Simulation summary

Formula & Space group & System & Theory & Remark & Result & experiment \\
\hline
Ti3Ni & Pm-3n & - & DFT (r2SCAN) & - & density 5.651 g/cm³; mean distance to the nearest neighbour 2.531 Å; lattice constant a 4.917 Å; mean distance from the Ti site to its 14 nearest neighbours 2.857 Å & - \\
RhCu2Al & P4mm & - & DFT (r2SCAN) & - & density 8.507 g/cm³; mean distance to the nearest neighbour 2.479 Å; lattice constant a 3.010 Å; lattice constant c 5.539 Å; mean distance from the Rh site to its 12 nearest neighbours 2.674 Å & - \\
Mn3Pt & Pm-3m & +1% biaxial strain in the (110) plane & DFT (PBEsol) & doubtful & density 12.43 g/cm³; mean distance to the nearest neighbour 2.566 Å; shortest distance from Mn to its first shell of neighbours 2.566 Å; longest distance from Mn to its first shell of neighbours 2.582 Å; strain normal to the (110) plane 1.647 % & - \\
NaCaLaBr6 & P3 & - & DFT (r2SCAN) & - & density 4.443 g/cm³; mean distance to the nearest neighbour 3.058 Å; lattice constant a 8.018 Å; lattice constant c 4.573 Å; mean distance from the Ca site to its 9 nearest neighbours 3.144 Å & - \\
H2InI5 & P1 & - & r²SCAN+D3(BJ) & - & density 4.297 g/cm³; mean distance to the nearest neighbour 2.119 Å; lattice constant a 5.922 Å; lattice constant b 7.495 Å; lattice constant c 7.613 Å; mean distance from the I site to its first shell of neighbours 2.253 Å & - \\
Al2WMo & P4mm & - & DFT (r2SCAN) & - & density 9.064 g/cm³; mean distance to the nearest neighbour 2.689 Å; lattice constant a 3.231 Å; lattice constant c 5.856 Å; mean distance from the Al site to its 14 nearest neighbours 2.900 Å & - \\
BAl3P3As & Pm & - & hybrid DFT (HSE06) & - & density 2.885 g/cm³; mean distance to the nearest neighbour 2.197 Å; lattice constant a 6.197 Å; lattice constant b 3.702 Å; lattice constant c 6.514 Å; β of the conventional cell 90.02 ° & - \\
RaSrSTe & R3m & - & DFT (r2SCAN) & - & density 5.329 g/cm³; mean distance to the nearest neighbour 3.238 Å; lattice constant a 4.686 Å; lattice constant c 23.26 Å; mean distance from the Ra site to its 6 nearest neighbours 3.424 Å & - \\
MoNbCN & P21/m & - & DFT (r2SCAN) & - & density 8.210 g/cm³; mean distance to the nearest neighbour 2.128 Å; lattice constant a 5.357 Å; lattice constant b 3.157 Å; lattice constant c 5.368 Å; β of the conventional cell 106.8 ° & - \\
Sc2HfNbGe2 & P-4m2 & - & DFT (r2SCAN) & - & density 7.101 g/cm³; mean distance to the nearest neighbour 2.831 Å; lattice constant a 3.991 Å; lattice constant c 7.437 Å; mean distance from the Hf site to its 8 nearest neighbours 2.831 Å & - \\
Ag2PdPt5 & Amm2 & - & DFT (PBEsol) & - & density 17.56 g/cm³; mean distance to the nearest neighbour 2.705 Å; lattice constant a 4.607 Å; lattice constant b 5.508 Å; lattice constant c 9.670 Å; mean distance from Ag to its 12 nearest neighbours 2.797 Å & - \\
Sc2TaZn6 & P6/mmm & - & DFT (r2SCAN) & - & density 7.560 g/cm³; mean distance to the nearest neighbour 2.592 Å; lattice constant a 7.390 Å; lattice constant c 3.080 Å; mean distance from the Ta site to its 14 nearest neighbours 2.910 Å & - \\
Hg4SSe2Te & Pmm2 & - & DFT (r2SCAN) & - & density 7.734 g/cm³; mean distance to the nearest neighbour 2.668 Å; lattice constant a 4.410 Å; lattice constant b 4.410 Å; lattice constant c 12.37 Å; mean distance from the Hg site to its 4 nearest neighbours 2.695 Å & - \\
GaBAl4N6 & Cm & - & DFT (r2SCAN) & - & density 3.871 g/cm³; mean distance to the nearest neighbour 1.765 Å; lattice constant a 5.224 Å; lattice constant b 9.083 Å; lattice constant c 5.210 Å; β of the conventional cell 109.0 ° & - \\
YZr2Au & P4mm & - & DFT (r2SCAN) & - & density 8.220 g/cm³; mean distance to the nearest neighbour 3.029 Å; lattice constant a 3.346 Å; lattice constant c 8.449 Å; mean distance from the Au site to its 4 nearest neighbours 2.923 Å & - \\
cubic double perovskite barium magnesium tungstate & - & - & DFT (r2SCAN) & - & density 7.200 g/cm³; mean distance to the nearest neighbour 2.138 Å; lattice constant a 8.113 Å; mean distance from the Mg site to its 6 nearest neighbours 2.125 Å & a = 8.112 Å (single crystal, 300 K, single-crystal X-ray diffraction) \\
Cd4ZnS3Te2 & R3m & - & DFT (r2SCAN) & - & density 5.170 g/cm³; mean distance to the nearest neighbour 2.563 Å; lattice constant a 4.269 Å; lattice constant c 52.91 Å; mean distance from the Zn site to its 4 nearest neighbours 2.481 Å & - \\
Ti2MoZr6N3 & C2/m & - & DFT (r2SCAN) & - & density 6.408 g/cm³; mean distance to the nearest neighbour 2.127 Å; lattice constant a 5.235 Å; lattice constant b 10.08 Å; lattice constant c 7.751 Å; β of the conventional cell 98.22 ° & - \\
Rb2AuBr & Cmcm & - & hybrid DFT (HSE06) & - & density 4.562 g/cm³; mean distance to the nearest neighbour 3.328 Å; lattice constant a 4.888 Å; lattice constant b 26.90 Å; lattice constant c 4.958 Å; mean distance from the Br site to its 6 nearest neighbours 3.469 Å & - \\
ZnNb2B6 & P6/mmm & - & DFT (r2SCAN) & - & density 6.381 g/cm³; mean distance to the nearest neighbour 1.990 Å; lattice constant a 5.310 Å; lattice constant c 3.368 Å; mean distance from the Zn site to its 12 nearest neighbours 2.439 Å & - \\
Sn2Si5Ge & Pm & - & DFT (r2SCAN) & - & density 3.938 g/cm³; mean distance to the nearest neighbour 2.416 Å; lattice constant a 6.701 Å; lattice constant b 4.038 Å; lattice constant c 7.022 Å; β of the conventional cell 90.03 ° & - \\
SnPdTe3S & Cm & - & rVV10 & - & density 6.609 g/cm³; mean distance to the nearest neighbour 2.827 Å; lattice constant a 7.183 Å; lattice constant b 4.126 Å; lattice constant c 10.85 Å; β of the conventional cell 90.89 ° & - \\
SiTeH2 & Cm & - & rVV10 & - & density 2.841 g/cm³; mean distance to the nearest neighbour 1.734 Å; lattice constant a 6.727 Å; lattice constant b 3.879 Å; β of the conventional cell 109.2 °; mean distance from the Te site to its 3 nearest neighbours 2.717 Å & - \\
Ag2In & Fd-3m & - & DFT (r2SCAN) & - & density 9.123 g/cm³; mean distance to the nearest neighbour 2.930 Å; lattice constant a 7.837 Å; mean distance from the Ag site to its 6 nearest neighbours 2.771 Å & - \\
Ba3CaFe2O9 & P-3m1 & - & DFT (r2SCAN) & not the ground state & density 5.964 g/cm³; mean distance to the nearest neighbour 2.061 Å; lattice constant a 5.679 Å; lattice constant c 7.055 Å; mean distance from Fe to its 6 nearest neighbours 1.898 Å & - \\
HfTi2CN & Imm2 & - & DFT (r2SCAN) & - & density 7.829 g/cm³; mean distance to the nearest neighbour 2.131 Å; mean distance from N to its 6 nearest neighbours 2.152 Å; mean distance from C to its 6 nearest neighbours 2.156 Å & - \\
Ra2Be4As3P & Amm2 & - & hybrid DFT (HSE06) & - & density 6.179 g/cm³; mean distance to the nearest neighbour 2.508 Å; lattice constant a 5.476 Å; lattice constant b 5.475 Å; lattice constant c 13.34 Å; mean distance from P to its 4 nearest neighbours 2.250 Å & - \\
TiS2 & P21/c & - & DFT (r2SCAN) & - & density 3.458 g/cm³; mean distance to the nearest neighbour 2.383 Å; lattice constant a 5.906 Å; lattice constant b 6.006 Å; lattice constant c 6.149 Å; β of the conventional cell 99.48 ° & TiS2 (P-3m1): density = 3.22 g/cm³ (293 K) \\
Ga2Al2S2Te3Se & P1 & - & DFT (r2SCAN) & - & density 4.242 g/cm³; mean distance to the nearest neighbour 2.364 Å; lattice constant a 6.913 Å; lattice constant b 6.962 Å; lattice constant c 7.038 Å; mean distance from Se to its 3 nearest neighbours 2.470 Å & - \\
CuAg2SnTe4 & I-42m & - & DFT (r2SCAN) & - & density 6.105 g/cm³; mean distance to the nearest neighbour 2.645 Å; lattice constant a 6.146 Å; lattice constant c 13.08 Å; mean distance from the Cu site to its 4 nearest neighbours 2.567 Å & - \\
Rh2CdHg3 & Cmmm & - & DFT (r2SCAN) & - & density 14.16 g/cm³; mean distance to the nearest neighbour 2.840 Å; lattice constant a 4.223 Å; lattice constant b 12.87 Å; lattice constant c 3.968 Å; mean distance from the Hg site to its 12 nearest neighbours 2.947 Å & - \\
TaVGe & P-62m & - & DFT (r2SCAN) & - & density 10.98 g/cm³; mean distance to the nearest neighbour 2.557 Å; lattice constant a 6.789 Å; lattice constant c 3.462 Å; shortest distance from V to another atom 2.453 Å & - \\